First-principles data

cubic Ir1 Sn2 (Fm-3m), (110) biaxial strain, ε = +1.5% by r²SCAN -> cell volume per atom 21.8 Å3/atom; vs lab value: unstrained Ir1 Sn2 (Fm-3m): volume = 21.22 Å³/atom (diffraction)
tetragonal Ga5 Ir1 Zr1 (P4/mmm), (001) biaxial strain, ε = +1% by PBEsol -> cell volume per atom 17.0 Å3/atom
TaW2S2Se4 (P3m1), at 4 GPa by HSE06+D3(BJ) -> cell volume per atom 18.2 Å3/atom
trigonal Cd1 Hg1 Mg2 Se4 (P3m1) by HSE06 -> cell volume per atom 27.8 Å3/atom
InSiO3 (P-31m) by HSE06 -> cell volume per atom 13.5 Å3/atom
Ag7Ge (Fm-3m) by r²SCAN -> cell volume per atom 17.3 Å3/atom
SnGe3Te4 (R-3m) by r²SCAN -> cell volume per atom 28.0 Å3/atom
tetragonal Al3 Cu2 Ni2 (I4mm), (001) biaxial strain, ε = +2.4% by PET-MAD-S 1.6 (machine-learned potential) -> cell volume per atom 12.3 Å3/atom
rhombohedral ordered ScTe0.5Se0.5 (R3m), R3m site ordering, fraction of unlike pairs = 55% by PBEsol -> cell volume per atom 22.0 Å3/atom
Fe2Pb (P-3m1) by PET-OMat-S (machine-learned potential) -> cell volume per atom 16.1 Å3/atom
monoclinic C2H6Zn (P2_1/c) by PET-OMAD-S+D3(BJ) (machine-learned potential) -> cell volume per atom 8.6 Å3/atom; vs lab value: volume = 10.61 Å³/atom (150 K, diffraction)
Bi2S3 (P31c), +1.6% biaxial strain in the (0001) plane by r²SCAN -> cell volume per atom 27.5 Å3/atom; vs lab value: unstrained Bi2S3 (Pnma): volume = 25.35 Å³/atom (diffraction)
NbW2Mo8 (C2/m), +1.2% biaxial strain in the (001) plane by MACE-MPA-0 (machine-learned potential) -> cell volume per atom 16.1 Å3/atom
hexagonal Ca2 Cu1 P2 Pd1 (P-6m2) by LDA -> cell volume per atom 18.2 Å3/atom
Zr6GaP2 (P-62m), +3% biaxial strain in the (0001) plane by PET-OMat-S (machine-learned potential) -> cell volume per atom 19.9 Å3/atom
cubic Ba2AlNbO6 (barium aluminum niobate) (Fm-3m) by HSE06 -> cell volume per atom 12.5 Å3/atom
VPtSe2Te2 (Cm), spins parallel by LDA (remark: doubtful) -> cell volume per atom 21.4 Å3/atom
tetragonal Al5 Rh1 Zr1 (P4/mmm) by PBEsol -> cell volume per atom 16.7 Å3/atom
Al3B3N5P (Cm) by LDA -> cell volume per atom 11.6 Å3/atom
trigonal ordered VS1.5Se0.5 (P3m1) by rev-vdW-DF2 -> cell volume per atom 17.4 Å3/atom
triclinic C10H6Cl2AgI4N2 (P-1) by r2SCAN+D3(BJ) -> cell volume per atom 17.9 Å3/atom
As2S3 (P-1), +2% biaxial strain in the (001) plane by MACE-MPA-0+D3(BJ) (machine-learned potential) -> cell volume per atom 24.9 Å3/atom; vs lab value: unstrained As2S3 (P-1): volume = 24.42 Å³/atom (diffraction)
Ca2ScPt7P3 (I-4m2) by HSEsol -> cell volume per atom 16.6 Å3/atom
trigonal ordered GeS1.25Te0.75 (P3m1) by rev-vdW-DF2 -> cell volume per atom 22.6 Å3/atom